Crystal & Symmetry & System & Theory & Result & observed \\
\hline
Ca2N2F & C2/c & on the lattice of Ba2N2F & DFT-r2SCAN & avg. NN distance r_NN 1.948 Å; average distance from the Ca site to its 8 nearest neighbors 2.789 Å & - \\
copper germanide Cu₅Ge & R32, #155 & - & PET-OMat-S (machine-learned potential) & lowest optical phonon frequency at Γ (imaginary shown as negative) 99.95 1/cm & - \\
Ag₂Ga₂S₃Te & C2, #5 & (010) plane strained biaxially by -0.75% & DFT-HSE06 & calculated minimum vertical band gap 1.909 eV; total energy per atom referenced to zero strain 0.577 meV atom⁻¹; average in-plane normal stress (+ tensile, − compressive) -0.528 GPa & - \\
MgZnSe2 & R3m & -1.2% biaxial strain in the (0001) plane & GLLB-SC & calculated minimum vertical band gap 2.999 eV & - \\
Sn3N4 & Pnma & - & DFT-r2SCAN & lowest optical phonon frequency at Γ (imaginary shown as negative) -76.15 1/cm & - \\
MgTa2O6 & C2/m & - & DFT-HSE06 & calculated E_gap 6.16 eV & MgTa2O6 (P42/mnm): band gap 4.28 eV (absorption edge in optical transmission) \\
intermetallic AuCu₂Zn & I4/mmm, #139 & - & DFT-PBEsol & orientation-averaged ρλ product 7.585 10⁻¹⁶ Ω m²; (ρλ)_ab 7.851 10⁻¹⁶ Ω m²; c-axis resistivity–mean free path product 7.103 10⁻¹⁶ Ω m²; Poisson's ratio from the Hill-averaged bulk and shear moduli 0.386; polycrystalline P-wave velocity 4.123 km/s; polycrystalline shear wave velocity 1.776 km/s & - \\
In₂Al₅As₄Sb₃ & R3m, #160 & - & DFT-HSE06 & electron band mass 0.09 m₀ & - \\